DFT results

At the rVV10 level, monoclinic AlB3N4 (C2/m) (-1% biaxial strain in the (001) plane) (remark: doubtful: the cell may not be fully relaxed) shows an average volume per atom of 9 Å³ per atom.

According to PET-OMAD-S (machine-learned potential), YSc2AlN4 (P2/m) has an isotropic shear modulus μ (Hill approximation) of 128.0 GPa, a Young's modulus (Voigt–Reuss–Hill average) of 314.2 GPa, an isotropic Poisson ratio (VRH) of 0.227, a speed of sound (longitudinal, polycrystalline) of 8.708 km s⁻¹, a shear sound speed (polycrystalline) of 5.175 km s⁻¹ and a Debye temperature from elastic constants of 758.7 K.

According to r²SCAN, tetragonal ZrAgZnC2 (I-4m2) (at 6 GPa) has a density of states within about 0.2 eV of the Fermi energy of 0.398 states/eV per atom.

According to GGA-PBE, cubic RuCu2 (Fm-3m) has a highest spin moment of any atom of 1.319 μ_B.

At the HSE06@PBE level, epsilon-GaSe shows a calculated min. direct gap of 1.496 eV. Measurements on it find a smallest direct gap of 2.02 eV (2H epsilon layered hexagonal, 300 K, optical absorption).

At the DFT-LDA level, hexagonal MoSSe (P-6m2) (-0.5% uniaxial strain along [11-20]) shows a mh* (harmonic average over directions) of 0.822 mₑ, an E_strain of 0.315 meV per atom and a uniaxial stress (+ tensile, − compressive) of -1.044 GPa.

At the MACE-MPA-0 (machine-learned potential) level, rhombohedral Cu2InAlO4 (R-3m) (+3% uniaxial strain along [0001]) shows an average volume per atom of 12 Å³ per atom.

According to PBE+U, monoclinic YV4Ag3O12 (C2/m) has a highest spin moment of any atom of 1.010 μ_B.

According to GGA-PBEsol, In3Al2GaP3As3 (Cm) has a mh* (harmonic average over directions) of 0.156 mₑ.

According to GGA-PBEsol, tetragonal La2FeScO6 (P4/mmm) (at 3 GPa) (remark: doubtful) has a highest spin moment of any atom of 2.084 μ_B.

According to GGA-PBE, scheelite-type NaO4I (I41/a) has a calculated energy gap of 1.9 eV.

At the optB88-vdW level, hexagonal HfSSe (P-6m2) (at 1 GPa) shows an average volume per atom of 23 Å³ per atom.

According to GGA-PBE, monoclinic CdSnW2O8 (P2) (remark: doubtful) has a conduction-band effective mass of 1.72 mₑ.

At the DFT-LDA level, theta-CuGa2 (+4.5% biaxial strain in the (001) plane, other dimensions held) shows a wavenumber of the lowest-lying optical phonon at the Brillouin zone centre (negative if imaginary) of 68.20 cm⁻¹.

At the PBE+D3(BJ) level, hexagonal MoVS4 (P-6m2) shows an average volume per atom of 17 Å³ per atom.

According to SCAN, tetragonal RhPd (P4/mmm) (-3.6% uniaxial strain along [110]) has an average volume per atom of 14 Å³ per atom.